First-principles data

OsSbS (P21/c) by PET-OMAD-S (machine-learned potential) (remark: without LO-TO splitting) -> highest optical phonon frequency at Γ 437 cm⁻¹
Ti₃Mg₂ (#166), -1.6% (0001) biaxial strain by EAM (force field) -> mean atomic volume 19 Å³/atom
M-type lutetium tantalate by r2SCAN -> lowest optical phonon frequency at Γ (imaginary shown as negative) 103.0 cm⁻¹, direction-averaged optical dielectric constant 4.406, mean long-wavelength refractive index 2.099 [experiment: LuTaO4 (M'-type fergusonite, P2/a, P2/c): electronic permittivity = 4.18 (ceramic, 300 K, infrared reflectivity fit)]
Bi₃S₃O₂ (#139), uniaxially strained by +3% along [100] by rVV10 -> calculated energy gap 0.0 eV